monoclinic YClBr2 (#12), sheet, 3-layer / DFT-LDA / theoretical min. direct gap: 3.774 eV
monoclinic SnPb4Se4Te (#8) / HSE12s / theoretical min. direct gap: 0.566 eV [experimental value: SnPb4Se4Te (alloy, Fm-3m): band gap = 0.14 eV (300 K, handbook value)]
trigonal Mo2Ti2SSe7 (#156), neutral point defect v_Ti (site 2 of 2), 36-atom cell, μ_i = μ_i(pure element) / r2SCAN+D3(BJ) (remark: doubtful: the cells may differ in a second way, such as a distortion that only some of them made, so their differences needn't come from the stated change) / formation energy E_f: 5.02 eV
HfFeGe (I4/mmm) / PET-OMat-S (machine-learned potential) / mean atomic volume: 15.8 Å³/atom
rhombohedral Nb3ZrMg4N8 (#166), neutral point defect v_N (next to 3 Mg and 3 Nb), 32-atom cell, μ_i = μ_i(pure element) / optB86b-vdW (remark: doubtful: it includes the strain energy of another functional's geometry) / formation energy E_f: 2.93 eV
orthorhombic iridium monoboride (#62) / GGA-PBEsol / theoretical electronic band gap: 0.00 eV
Sr2AlBiO6 (P21/c) / GW (G0W0@r2SCAN) (remark: doubtful) / theoretical largest energy gap near the Fermi level: 2.937 eV
Hf2Fe3Sn (P63/mmc), neutral Hf vacancy, 36-atom cell / r²SCAN / D(E) averaged from about 0.4 eV below to about 0.4 eV above E_F: 0.609 states/eV per atom / spin polarization ratio near the Fermi energy: -17.75 % / largest local magnetic moment (spin contribution): 2.417 Bohr magnetons
orthorhombic Ti7HfN8 (#65) / SOGGA / D(E) averaged from about 0.4 eV below to about 0.4 eV above E_F: 0.418 states/eV per atom
tetragonal K3OBr (#127) / HSE / a: 7.366 Å / unit cell dimension c: 5.241 Å / density: 2.490 g/cm^3 / mean nearest-neighbor separation: 2.799 Å / minimum nearest-neighbour distance: 2.616 Å
cupric molybdate-III (#2), point defect Se_Cu, substitution level 1/4 / AM05 (remark: not the ground state) / total spin moment m_s of the cell: 1 Bohr magnetons / largest local magnetic moment (spin contribution): 0.342 Bohr magnetons
MgHfBi (P4/nmm) / PET-OMat-S (machine-learned potential) (remark: without LO-TO splitting) / highest-frequency Γ mode without LO–TO splitting: 229 1/cm
tetragonal SnZrBa2O6 (#123) / r²SCAN / a: 5.880 Å / unit cell dimension c: 4.186 Å
alpha-dimagnesium tricarbide / MS-PBEl / theoretical min. direct gap: 2.898 eV
orthorhombic strontium tin oxide (#63), point defect Bi_Sn, substitution level 1/6 / r²SCAN / energy of substitution: 2.95 eV
tetragonal Ir2BaAs2 (#139), (100) surface plane, 4.0 Å thick film / HISS+SOC / electron work function: 4.63 eV
cubic InLiFr2Cl6 (#225), neutral point defect v_Cl, 30 atoms per supercell / r²SCAN / average outward movement of the atoms coordinating the defect site: 0.152 Å / largest displacement of a host atom: 0.354 Å
rhombohedral Sn3Nb6Hf6Si (#148) / r²SCAN / density: 10.67 g/cm^3 / mean nearest-neighbor separation: 2.703 Å / a: 7.658 Å / unit cell dimension c: 18.50 Å / Si–neighbour distance averaged over the 12 closest atoms: 2.910 Å / Sn–neighbour distance averaged over the 12 closest atoms: 3.051 Å
monoclinic FeHf5Sb2 (#15), point defect Mo_Fe, substitution level 1/4 / HSE / D(E) averaged from about 0.4 eV below to about 0.4 eV above E_F: 0.599 states/eV per atom
hexagonal GaIn2Mg3Ca3 (#189), (10-10) surface plane, 20.6 Å thick film / HSE (remark: doubtful) / D(E) averaged from about 0.2 eV below to about 0.2 eV above E_F: 0.458 states/eV per atom
tetragonal Ag2Y3La (#123) / MACE-MPA-0 (machine-learned potential) / shear modulus (VRH average): 24.10 GPa / isotropic Young's modulus in the Voigt–Reuss–Hill (VRH) scheme: 60.99 GPa / elastic constant C11: 78.20 GPa / elastic constant C12: 32.06 GPa / elastic constant C13: 30.47 GPa / elastic constant C33: 54.30 GPa
tetragonal PdFe4Hf5 (#123), (110) surface plane, 8.7 Å thick film / SevenNet-l3i5 (machine-learned potential) / E_surf: 1.57 J m-2
epsilon-InSe (P-6m2), Re substituting for Se (site 1 of 2), 1 in 16 / DFT-LDA / total spin moment m_s of the cell: 2.985 Bohr magnetons / largest local magnetic moment (spin contribution): 2.299 Bohr magnetons
tetragonal iridium(IV) oxide (#136), point defect Te_Ir, substitution level 1/16 / r²SCAN (remark: doubtful) / energy of substitution: 1.01 eV